Calculated properties

## SiC (Imm2)
PET-OMat-S (machine-learned potential) results
V/N: 11.0 A^3/atom
measured: SiC (24-layer polytype, R3m): volume = 10.37 Å³/atom (diffraction)

## alpha-NaVO3 (C2/c), (001) surface, 8.3 Å film
PBE results
ionization potential: 6.73 eV